First-principles data

formula	symmetry	functional	remark	energy of formation [eV/atom]	experimental value
CrCu5	Cmmm	WC	doubtful: it includes the strain energy of another functional's geometry	0.15	-
In2AsPSe8	P1	vdW-DF-cx	-	-0.18	-
Mg3HgZn2Te6	P3m1	DFT-r2SCAN	-	-0.73	-
Ca2ZnO3	P2_1/m	optB86b-vdW	doubtful: it includes the strain energy of another functional's geometry	-2.61	-
Na2MnSnI6	R3	DFT-r2SCAN	-	-1.11	-
ZnGaAlS4	I-4	DFT-r2SCAN	-	-1.07	-
PtIr3Ge2Si2	Amm2	DFT (LDA)	doubtful: it includes the strain energy of another functional's geometry	-0.33	-
Pb3Sn2Se2Te3	Imm2	PET-MAD-S 1.6 (machine-learned potential)	-	-0.47	-
příbramite (CuSbSe2)	Pnma	DFT-HSE06	doubtful: it includes the strain energy of another functional's geometry	-0.28	formation enthalpy -98.49 kJ/mol (powder, 298 K, EMF)
Hf2SnSiO8	Cmm2	WC	doubtful: it includes the strain energy of another functional's geometry	-2.82	-
ZrTaC	P2_1/m	DFT-PBEsol	-	-0.61	-
Pd2GeSb	Pmc21	DFT-HSE06	doubtful: it includes the strain energy of another functional's geometry	-0.51	-
V8Te3Se	I4mm	HSE06+D3(BJ)	-	-0.30	-
chalcopyrite AgAlSe2	-	DFT-PBEsol	-	-0.57	-
GaAlO3	P2_1/m	TPSS	doubtful: it includes the strain energy of another functional's geometry	-2.46	-
CaIn2GaAl	I-4m2	PET-OMAD-S (machine-learned potential)	-	-0.20	-
Lu3CuAg2O6	C2/m	SevenNet-0 (machine-learned potential)	-	-2.40	-
Ca4MnFeN4	Cm	DFT-HSE06	not the ground state; doubtful	-0.66	-
NaMgP	R-3m	DFT-HSE06	doubtful: it includes the strain energy of another functional's geometry	-0.68	-
MgIn2SiO6	R-3	WC	-	-2.27	-
Ti8Mg3Cd	C2/m	DFT-PBEsol	-	-0.01	-
Ta5VN6	P-6	DFT-r2SCAN	-	-1.31	-
Ba3SnO	Imma	PBEsol+D3(BJ)	doubtful: it includes the strain energy of another functional's geometry	-1.53	-
Sc6In3PN2	C2/m	vdW-DF2	doubtful: it includes the strain energy of another functional's geometry	-1.01	-
BSiPN4	R3	DFT-PBEsol	-	-0.88	-
Ga3AlN2P2	Amm2	PET-OMAD-S (machine-learned potential)	-	-0.41	-
Co2Al3RuCu2	I4mm	DFT (LDA)	doubtful: it includes the strain energy of another functional's geometry	-0.24	-
Mg2ZnCdS4	I-4	DFT-PBEsol	-	-1.06	-
Cu2SiSe3	Imm2	DFT-r2SCAN	-	-0.35	-
NaK2I3	P-3m1	PET-OMat-S (machine-learned potential)	-	-1.51	-
BaCaPd	P2_1/m	DFT-PBEsol	-	-0.45	-
Fe2NiGa	F-43m	r2SCAN+rVV10	-	-0.19	-